Pb3S2Se (space group P-3m1), +0.8% biaxial strain in the (0001) plane by HSE06 hybrid DFT => calculated bandgap 0.40 eV
Al5SbAs4 (space group R3m, #160) by HSE06 hybrid DFT => calculated bandgap 1.25 eV
Sn4S2SeTe (space group C2/m, #12) by MS2 => calculated bandgap 0.00 eV
magnesium chloride (MgCl2) (space group P42/mnm, #136), -1% biaxial strain in the (001) plane by GW (G0W0@LDA) => calculated bandgap 7.14 eV; vs lab value: unstrained MgCl2 (R-3m): band gap = 9.2 eV
In2Hf2O7 (space group C2/m, #12) by HSE06@PBE => calculated bandgap 4.25 eV
PbSiGe2 (space group P3m1), -0.75% biaxial strain in the (0001) plane by DFT (PBE) => calculated bandgap 0.00 eV
hexagonal lanthanum chloride, +2.4% biaxial strain in the (0001) plane by HSE06@PBE => calculated bandgap 6.38 eV; vs lab value: unstrained LaCl3 (P63/m): band gap = 7.0 eV
In2AsSb (space group P4mm, #99), started as Pmm2 by r2SCAN meta-GGA => calculated bandgap 0.00 eV; vs lab value: InAs0.50Sb0.50 (alloy, zinc blende, F-43m): band gap = 0.11 eV (film, 5 K, magneto-infrared transmission)
Si8C7Ge (space group Pm, #6), -1% biaxial strain in the (001) plane by PBE+D3(BJ) => calculated bandgap 0.00 eV
lanthanum copper oxyselenide (LaCuOSe) (space group P4/nmm, #129), -1.5% biaxial strain in the (110) plane, other dimensions held by r2SCAN+D3(BJ) => calculated bandgap 1.81 eV; vs lab value: unstrained LaCuOSe (tetragonal, P4/nmm): band gap = 2.82 eV (direct)
rock-salt lead telluride, at 0.5 GPa by HSE06@PBE => calculated bandgap 0.97 eV; vs lab value: PbTe (NaCl type, Fm-3m) at ambient pressure: band gap = 0.29 eV (at L)
Ti3VCN3 (space group Amm2, #38) by DFT (PBEsol) => calculated bandgap 0.00 eV